{"compound": "K₂BaMgP₂ (potassium barium magnesium phosphide)", "space_group": "P-4m2, #115", "method": "QSGW", "calculated energy gap [eV]": 1.5}
{"compound": "beta-molybdenum digermanide", "system": "-1.2% uniaxial deformation along [100]", "method": "HSE06", "N(E) within ~0.2 eV of E_F [states/eV per atom]": 0.077, "elastic strain energy [meV atom⁻¹]": 2.265, "uniaxial stress (tension positive) [GPa]": -3.977}
{"compound": "2H-MoTe2", "space_group": "P63/mmc", "system": "+2% biaxial strain in the (0001) plane, other dimensions held", "method": "HSE06", "calculated energy gap [eV]": 1.0, "experiment": "unstrained MoTe2 (2H, P63/mmc): band gap 0.88 eV (300 K, infrared measurement at ambient conditions)"}
{"compound": "intermetallic LiPtGa₂", "space_group": "Fm-3m, #225", "method": "LDA", "N(E) within ~0.2 eV of E_F [states/eV per atom]": 0.222, "average electron speed at the Fermi level [10⁵ m/s]": 10.81}
{"compound": "CsKO (cesium potassium oxide)", "space_group": "R3m, #160", "method": "HSE06", "calculated minimum direct band gap [eV]": 2.311}
{"compound": "AgIrS₂ (silver iridium sulfide)", "space_group": "R-3m, #166", "method": "MGGAC", "m_e* [mₑ]": 0.38}
{"compound": "Ba2 Br1 Cl1 Mg1 S2", "space_group": "I4mm, #107", "method": "WC", "reciprocal of the direction-averaged inverse hole effective mass [mₑ]": 0.803}
{"compound": "C4 Ge1 Si3 Sn2", "space_group": "P3m1, #156", "system": "+1% uniaxial deformation along [11-20]", "method": "r2SCAN", "calculated energy gap [eV]": 0.0}